DFT results

| formula | space group | system | theory | result | experimental value |
|---|---|---|---|---|---|
| SnGaInZnN4 | Amm2, No. 38 | Cm-type order, 50% pairs of dissimilar atoms | PET-OMat-S (machine-learned potential) | volume 13.9 Å³/atom | - |
| CdPt8 | I4/mmm, No. 139 | - | PET-MAD-S 1.6 (machine-learned potential) | energy of formation -0.10 eV/atom | - |
| Pb3Mg2Sn3S8 | Cm | - | PET-OMAD-S (machine-learned potential) | shear modulus (Hill average) 28.74 GPa; Young's modulus (Hill average) 74.27 GPa; Poisson's ratio (Hill average) 0.292; longitudinal speed of sound in a polycrystal 4.097 km/s; transverse speed of sound in a polycrystal 2.220 km/s; elastic Debye temperature 260.0 K | - |
| Ti2SC | P6_3/mmc, No. 194 | - | r2SCAN | volume 12.5 Å³/atom | volume = 12.49 Å³/atom (diffraction) |